Computed values

Calculations on r-TiAl2 with LDA yield an E_f of -0.5 eV/atom.

With PET-OMat-S (machine-learned potential), we obtain for TiNiSi4 [R-3m] a lowest q = 0 optical phonon frequency ν_opt (minus sign if imaginary) of 158.5 cm^-1.

With r2SCAN+rVV10, we obtain for a 2D sheet of WSeTe [Imm2, orthorhombic] (2-layer-thick film) an EA of 3.8 eV.

Calculations on the AgCu6 (001) surface [C2/m, monoclinic] (17.2 Å thick film) with r²SCAN yield an E_surf of 1.9 J m-2.

Calculations on Cs3TaO8 [I-42m, tetragonal] with r²SCAN yield an a-axis lattice constant of 7.442 angstrom and a unit-cell parameter c of 8.291 angstrom. Measurements on it find a = 7.394 Å (powder X-ray diffraction).

Calculations on a Fe_Ir center in Ti3IrSi4 [Pm, monoclinic] (1 out of 4) with LDA yield an a-axis lattice constant of 4.848 angstrom, a b-axis length of 3.722 angstrom, a unit-cell parameter c of 6.061 angstrom, a ⟨d⟩ from the doped site to its 7 NNs of 2.416 angstrom and a volumetric strain based on volume per atom of -1.001 %.

With GGA-PBEsol, we obtain for Fe3Sn [Fm-3m, cubic] an a-axis lattice constant of 5.914 angstrom.

Calculations on the In2CuIrSn2 (11-20) surface [R-3m, rhombohedral] (4.5 Å thick film) with GGA-PBE (remark: doubtful: it includes the strain energy of another functional's geometry) yield an E_surf of 0.7 J m-2.

Calculations on a 2D sheet of Sn3ZnO4 [Pmm2, orthorhombic] (2-layer-thick film) with HSE06@PBE yield a calculated energy gap of 1.8 eV.

With revPBE, we obtain for the (0001) surface of NbC [P63/mmc] (6.7 Å film) (remark: doubtful: it includes the strain energy of another functional's geometry) an E_surf of 1.5 J m-2. As measured, NbC (Fm-3m) has a mean surface energy of 2.35 J/m².

With HSE03, we obtain for the B1 PbTe (110) surface (9.1 Å thick film) an ionization energy of 4.9 eV. In experiments on PbTe (Fm-3m), the ionisation energy is 5 eV (photoemission threshold).

Calculations on SrCa3Al6O13 [R3m, rhombohedral] with GGA-PBEsol yield a V/N of 15 Å3/atom.

Calculations on the Al2In2BP5 (010) surface [Cm, monoclinic] (7.7 Å thick film) with HSE06@PBE yield a calculated energy gap of 2.0 eV.

Calculations on the (110) surface of TiNbSi4 [F222] (8.3 Å film) with GGA-PBEsol yield a mean nearest-neighbor separation of 2.493 angstrom, a film thickness (nucleus to nucleus) of 7.423 angstrom and a smallest interatomic separation of 2.425 angstrom.

With GGA-PBEsol, we obtain for ScAlGa2O6 [R3, rhombohedral] a calculated energy gap of 3.7 eV.

Calculations on the HgTeWO6 (100) surface [P-421m, tetragonal] (10.6 Å thick film) with GGA-PBE yield a mean nearest-neighbor separation of 1.890 angstrom, a film thickness (nucleus to nucleus) of 10.17 angstrom and a smallest interatomic separation of 1.737 angstrom.